AgH4WNS4 (I-4): theory against experiment

Lattice constant a
- calculated, r2SCAN+D3(BJ): 7.886 Å
- calculated, HSE06+D3: 7.973 Å
- expt.: 7.971 Å (powder diffraction)

Lattice constant c
- calculated, HSE06+D3: 5.87 Å
- calculated, r2SCAN+D3(BJ): 5.829 Å
- expt.: 5.839 Å (powder diffraction)